{"compound": "ordered In0.25Ga0.75N", "space_group": "Cm", "method": "HSE06", "highest principal lattice thermal conductivity at 300 K from the Peierls–Boltzmann equation with the HSE06 hybrid functional [W/(m K)]": 99.20}
{"compound": "HfIn2O5", "space_group": "Pnma", "method": "HSE06", "highest principal lattice thermal conductivity at 300 K from the Peierls–Boltzmann equation with the HSE06 hybrid functional [W/(m K)]": 2.90}
{"compound": "NbNaO2", "space_group": "P63/mmc", "system": "temperature: 300", "method": "HSE06", "highest principal lattice thermal conductivity at 300 K from the Peierls–Boltzmann equation with the HSE06 hybrid functional [W/(m K)]": 43.49, "HSE06-BTE average κ_lat at 300 K with no isotope scattering [W/(m K)]": 31.82, "4ph share of the total scattering rate of heat-carrying phonons at 300 K (HSE06 phonon BTE) [%]": 7.5, "Λ_50 at 300 K (phonon BTE, HSE06) [nm]": 43.6, "lattice thermal conductivity κ_a at 300 K (Boltzmann transport, HSE06 hybrid functional) [W/(m K)]": 43.49, "κ_lat along the b axis at 300 K from the phonon Boltzmann equation in HSE06 [W/(m K)]": 43.49}
{"compound": "W2SnO8", "space_group": "P2/c", "method": "HSE06", "highest principal lattice thermal conductivity at 300 K from the Peierls–Boltzmann equation with the HSE06 hybrid functional [W/(m K)]": 10.68}
{"compound": "B3 ZnO", "system": "temperature: 300, grain: 1000", "method": "HSE06", "highest principal lattice thermal conductivity at 300 K from the Peierls–Boltzmann equation with the HSE06 hybrid functional [W/(m K)]": 59.81, "HSE06-BTE average κ_lat at 300 K with no isotope scattering [W/(m K)]": 67.14, "4ph share of the total scattering rate of heat-carrying phonons at 300 K (HSE06 phonon BTE) [%]": 11.3, "Λ_50 at 300 K (phonon BTE, HSE06) [nm]": 153.1, "lattice thermal conductivity κ_a at 300 K (Boltzmann transport, HSE06 hybrid functional) [W/(m K)]": 59.81, "κ_lat along the b axis at 300 K from the phonon Boltzmann equation in HSE06 [W/(m K)]": 59.81, "measured": "ZnO (P63mc): thermal conductivity = 42 W/(m K) (in the basal plane, 295 K, time-domain thermoreflectance)"}
{"compound": "V2HfHgO8", "space_group": "I-4", "system": "temperature: 300", "method": "HSE06", "highest principal lattice thermal conductivity at 300 K from the Peierls–Boltzmann equation with the HSE06 hybrid functional [W/(m K)]": 2.93, "HSE06-BTE average κ_lat at 300 K with no isotope scattering [W/(m K)]": 2.60, "4ph share of the total scattering rate of heat-carrying phonons at 300 K (HSE06 phonon BTE) [%]": 5.3, "Λ_50 at 300 K (phonon BTE, HSE06) [nm]": 9.0, "lattice thermal conductivity κ_a at 300 K (Boltzmann transport, HSE06 hybrid functional) [W/(m K)]": 2.93, "κ_lat along the b axis at 300 K from the phonon Boltzmann equation in HSE06 [W/(m K)]": 2.93}
{"compound": "MgGeAs2", "space_group": "Pna21", "system": "temperature: 300", "method": "HSE06", "highest principal lattice thermal conductivity at 300 K from the Peierls–Boltzmann equation with the HSE06 hybrid functional [W/(m K)]": 12.05, "HSE06-BTE average κ_lat at 300 K with no isotope scattering [W/(m K)]": 11.97, "4ph share of the total scattering rate of heat-carrying phonons at 300 K (HSE06 phonon BTE) [%]": 9.3, "Λ_50 at 300 K (phonon BTE, HSE06) [nm]": 151.8, "lattice thermal conductivity κ_a at 300 K (Boltzmann transport, HSE06 hybrid functional) [W/(m K)]": 11.40, "κ_lat along the b axis at 300 K from the phonon Boltzmann equation in HSE06 [W/(m K)]": 11.78}
{"compound": "chalcopyrite ZnGeAs2", "system": "temperature: 300", "method": "HSE06", "highest principal lattice thermal conductivity at 300 K from the Peierls–Boltzmann equation with the HSE06 hybrid functional [W/(m K)]": 19.93, "HSE06-BTE average κ_lat at 300 K with no isotope scattering [W/(m K)]": 19.85, "4ph share of the total scattering rate of heat-carrying phonons at 300 K (HSE06 phonon BTE) [%]": 8.5, "Λ_50 at 300 K (phonon BTE, HSE06) [nm]": 230.4, "lattice thermal conductivity κ_a at 300 K (Boltzmann transport, HSE06 hybrid functional) [W/(m K)]": 18.98, "κ_lat along the b axis at 300 K from the phonon Boltzmann equation in HSE06 [W/(m K)]": 18.98, "measured": "thermal conductivity = 11 W/(m K) (300 K)"}
{"compound": "2H-LiTaSe2", "space_group": "P63/mmc", "system": "temperature: 300", "method": "HSE06", "highest principal lattice thermal conductivity at 300 K from the Peierls–Boltzmann equation with the HSE06 hybrid functional [W/(m K)]": 11.57, "HSE06-BTE average κ_lat at 300 K with no isotope scattering [W/(m K)]": 8.87, "4ph share of the total scattering rate of heat-carrying phonons at 300 K (HSE06 phonon BTE) [%]": 7.9, "Λ_50 at 300 K (phonon BTE, HSE06) [nm]": 32.4, "lattice thermal conductivity κ_a at 300 K (Boltzmann transport, HSE06 hybrid functional) [W/(m K)]": 11.57, "κ_lat along the b axis at 300 K from the phonon Boltzmann equation in HSE06 [W/(m K)]": 11.57}
{"compound": "YKF4", "space_group": "P4/mmm", "system": "temperature: 300", "method": "HSE06", "highest principal lattice thermal conductivity at 300 K from the Peierls–Boltzmann equation with the HSE06 hybrid functional [W/(m K)]": 5.39, "HSE06-BTE average κ_lat at 300 K with no isotope scattering [W/(m K)]": 4.44, "4ph share of the total scattering rate of heat-carrying phonons at 300 K (HSE06 phonon BTE) [%]": 9.0, "Λ_50 at 300 K (phonon BTE, HSE06) [nm]": 9.6, "lattice thermal conductivity κ_a at 300 K (Boltzmann transport, HSE06 hybrid functional) [W/(m K)]": 5.39, "κ_lat along the b axis at 300 K from the phonon Boltzmann equation in HSE06 [W/(m K)]": 5.39}
{"compound": "Hf2InNa2N4F", "space_group": "R-3m", "system": "temperature: 300", "method": "HSE06", "highest principal lattice thermal conductivity at 300 K from the Peierls–Boltzmann equation with the HSE06 hybrid functional [W/(m K)]": 13.11, "HSE06-BTE average κ_lat at 300 K with no isotope scattering [W/(m K)]": 9.46, "4ph share of the total scattering rate of heat-carrying phonons at 300 K (HSE06 phonon BTE) [%]": 11.8, "Λ_50 at 300 K (phonon BTE, HSE06) [nm]": 16.7, "lattice thermal conductivity κ_a at 300 K (Boltzmann transport, HSE06 hybrid functional) [W/(m K)]": 13.11, "κ_lat along the b axis at 300 K from the phonon Boltzmann equation in HSE06 [W/(m K)]": 13.11}
{"compound": "GaBiSb2O8", "space_group": "C2/c", "system": "temperature: 300", "method": "HSE06", "highest principal lattice thermal conductivity at 300 K from the Peierls–Boltzmann equation with the HSE06 hybrid functional [W/(m K)]": 7.92, "HSE06-BTE average κ_lat at 300 K with no isotope scattering [W/(m K)]": 6.11, "4ph share of the total scattering rate of heat-carrying phonons at 300 K (HSE06 phonon BTE) [%]": 5.3, "Λ_50 at 300 K (phonon BTE, HSE06) [nm]": 35.7, "lattice thermal conductivity κ_a at 300 K (Boltzmann transport, HSE06 hybrid functional) [W/(m K)]": 5.07, "κ_lat along the b axis at 300 K from the phonon Boltzmann equation in HSE06 [W/(m K)]": 5.86}
{"compound": "ZnBi3Ge3As5O24", "space_group": "P3", "system": "temperature: 300", "method": "HSE06", "highest principal lattice thermal conductivity at 300 K from the Peierls–Boltzmann equation with the HSE06 hybrid functional [W/(m K)]": 6.04, "HSE06-BTE average κ_lat at 300 K with no isotope scattering [W/(m K)]": 4.80, "4ph share of the total scattering rate of heat-carrying phonons at 300 K (HSE06 phonon BTE) [%]": 8.3, "Λ_50 at 300 K (phonon BTE, HSE06) [nm]": 10.2, "lattice thermal conductivity κ_a at 300 K (Boltzmann transport, HSE06 hybrid functional) [W/(m K)]": 6.04, "κ_lat along the b axis at 300 K from the phonon Boltzmann equation in HSE06 [W/(m K)]": 6.04}
{"compound": "SnF4", "space_group": "I4/mmm", "system": "temperature: 300", "method": "HSE06+D3", "highest principal lattice thermal conductivity at 300 K from the Peierls–Boltzmann equation with the HSE06 hybrid functional [W/(m K)]": 9.00, "HSE06-BTE average κ_lat at 300 K with no isotope scattering [W/(m K)]": 6.61, "4ph share of the total scattering rate of heat-carrying phonons at 300 K (HSE06 phonon BTE) [%]": 16.6, "Λ_50 at 300 K (phonon BTE, HSE06) [nm]": 16.5, "lattice thermal conductivity κ_a at 300 K (Boltzmann transport, HSE06 hybrid functional) [W/(m K)]": 9.00, "κ_lat along the b axis at 300 K from the phonon Boltzmann equation in HSE06 [W/(m K)]": 9.00}
{"compound": "AgCuGa2Te2Se2", "space_group": "C2", "system": "temperature: 300", "method": "HSE06", "highest principal lattice thermal conductivity at 300 K from the Peierls–Boltzmann equation with the HSE06 hybrid functional [W/(m K)]": 2.32, "HSE06-BTE average κ_lat at 300 K with no isotope scattering [W/(m K)]": 2.07, "4ph share of the total scattering rate of heat-carrying phonons at 300 K (HSE06 phonon BTE) [%]": 17.1, "Λ_50 at 300 K (phonon BTE, HSE06) [nm]": 90.7, "lattice thermal conductivity κ_a at 300 K (Boltzmann transport, HSE06 hybrid functional) [W/(m K)]": 1.87, "κ_lat along the b axis at 300 K from the phonon Boltzmann equation in HSE06 [W/(m K)]": 1.99}
{"compound": "WOF2", "space_group": "I4/m", "system": "temperature: 300", "method": "HSE06", "remark": "without scattering by spins", "highest principal lattice thermal conductivity at 300 K from the Peierls–Boltzmann equation with the HSE06 hybrid functional [W/(m K)]": 16.69, "HSE06-BTE average κ_lat at 300 K with no isotope scattering [W/(m K)]": 11.25, "lattice thermal conductivity κ_a at 300 K (Boltzmann transport, HSE06 hybrid functional) [W/(m K)]": 8.47, "κ_lat along the b axis at 300 K from the phonon Boltzmann equation in HSE06 [W/(m K)]": 8.47, "HSE06 κ_ph(300 K) along the crystallographic c axis from the Peierls–Boltzmann equation [W/(m K)]": 16.69}
{"compound": "Be2SiO4", "space_group": "I-42d", "system": "temperature: 300", "method": "HSE06", "highest principal lattice thermal conductivity at 300 K from the Peierls–Boltzmann equation with the HSE06 hybrid functional [W/(m K)]": 85.35, "HSE06-BTE average κ_lat at 300 K with no isotope scattering [W/(m K)]": 85.84, "4ph share of the total scattering rate of heat-carrying phonons at 300 K (HSE06 phonon BTE) [%]": 2.0, "Λ_50 at 300 K (phonon BTE, HSE06) [nm]": 124.1, "lattice thermal conductivity κ_a at 300 K (Boltzmann transport, HSE06 hybrid functional) [W/(m K)]": 85.35, "κ_lat along the b axis at 300 K from the phonon Boltzmann equation in HSE06 [W/(m K)]": 85.35}
{"compound": "Al3CuSiAs4Te", "space_group": "P1", "system": "temperature: 300", "method": "HSE06", "highest principal lattice thermal conductivity at 300 K from the Peierls–Boltzmann equation with the HSE06 hybrid functional [W/(m K)]": 15.11, "HSE06-BTE average κ_lat at 300 K with no isotope scattering [W/(m K)]": 14.78, "4ph share of the total scattering rate of heat-carrying phonons at 300 K (HSE06 phonon BTE) [%]": 8.4, "Λ_50 at 300 K (phonon BTE, HSE06) [nm]": 317.2, "lattice thermal conductivity κ_a at 300 K (Boltzmann transport, HSE06 hybrid functional) [W/(m K)]": 14.63, "κ_lat along the b axis at 300 K from the phonon Boltzmann equation in HSE06 [W/(m K)]": 14.54}
{"compound": "AlBe2CuS4", "space_group": "I-4", "system": "temperature: 300", "method": "HSE06", "highest principal lattice thermal conductivity at 300 K from the Peierls–Boltzmann equation with the HSE06 hybrid functional [W/(m K)]": 15.66, "HSE06-BTE average κ_lat at 300 K with no isotope scattering [W/(m K)]": 15.54, "4ph share of the total scattering rate of heat-carrying phonons at 300 K (HSE06 phonon BTE) [%]": 8.2, "Λ_50 at 300 K (phonon BTE, HSE06) [nm]": 343.3, "lattice thermal conductivity κ_a at 300 K (Boltzmann transport, HSE06 hybrid functional) [W/(m K)]": 15.66, "κ_lat along the b axis at 300 K from the phonon Boltzmann equation in HSE06 [W/(m K)]": 15.66}
{"compound": "PtSe", "space_group": "P42/mmc", "system": "temperature: 300", "method": "HSE06", "highest principal lattice thermal conductivity at 300 K from the Peierls–Boltzmann equation with the HSE06 hybrid functional [W/(m K)]": 50.53, "HSE06-BTE average κ_lat at 300 K with no isotope scattering [W/(m K)]": 49.97, "4ph share of the total scattering rate of heat-carrying phonons at 300 K (HSE06 phonon BTE) [%]": 7.9, "Λ_50 at 300 K (phonon BTE, HSE06) [nm]": 220.7, "lattice thermal conductivity κ_a at 300 K (Boltzmann transport, HSE06 hybrid functional) [W/(m K)]": 50.53, "κ_lat along the b axis at 300 K from the phonon Boltzmann equation in HSE06 [W/(m K)]": 50.53}
{"compound": "Cu2LaO4", "space_group": "C2/m", "system": "temperature: 300", "method": "HSE06", "remark": "without scattering by spins, k-mesh untested", "highest principal lattice thermal conductivity at 300 K from the Peierls–Boltzmann equation with the HSE06 hybrid functional [W/(m K)]": 15.15, "HSE06-BTE average κ_lat at 300 K with no isotope scattering [W/(m K)]": 8.48, "lattice thermal conductivity κ_a at 300 K (Boltzmann transport, HSE06 hybrid functional) [W/(m K)]": 15.15, "κ_lat along the b axis at 300 K from the phonon Boltzmann equation in HSE06 [W/(m K)]": 5.09, "HSE06 κ_ph(300 K) along the crystallographic c axis from the Peierls–Boltzmann equation [W/(m K)]": 5.07}
{"compound": "normal spinel Al2MgO4", "system": "temperature: 300, grain: 20", "method": "HSE06", "highest principal lattice thermal conductivity at 300 K from the Peierls–Boltzmann equation with the HSE06 hybrid functional [W/(m K)]": 36.16, "HSE06-BTE average κ_lat at 300 K with no isotope scattering [W/(m K)]": 36.60, "4ph share of the total scattering rate of heat-carrying phonons at 300 K (HSE06 phonon BTE) [%]": 2.6, "Λ_50 at 300 K (phonon BTE, HSE06) [nm]": 88.4, "lattice thermal conductivity κ_a at 300 K (Boltzmann transport, HSE06 hybrid functional) [W/(m K)]": 36.16, "κ_lat along the b axis at 300 K from the phonon Boltzmann equation in HSE06 [W/(m K)]": 36.16, "measured": "thermal conductivity = 14.6 W/(m K) (spinel, 300 K)"}
{"compound": "MnNd2BaO5", "space_group": "I4/mcm", "system": "temperature: 300", "method": "HSE06", "remark": "without scattering by spins", "highest principal lattice thermal conductivity at 300 K from the Peierls–Boltzmann equation with the HSE06 hybrid functional [W/(m K)]": 1.83, "HSE06-BTE average κ_lat at 300 K with no isotope scattering [W/(m K)]": 1.82, "lattice thermal conductivity κ_a at 300 K (Boltzmann transport, HSE06 hybrid functional) [W/(m K)]": 1.81, "κ_lat along the b axis at 300 K from the phonon Boltzmann equation in HSE06 [W/(m K)]": 1.81, "HSE06 κ_ph(300 K) along the crystallographic c axis from the Peierls–Boltzmann equation [W/(m K)]": 1.83}
{"compound": "AgNiCoO4", "space_group": "P2/c", "method": "HSE06", "highest principal lattice thermal conductivity at 300 K from the Peierls–Boltzmann equation with the HSE06 hybrid functional [W/(m K)]": 63.68}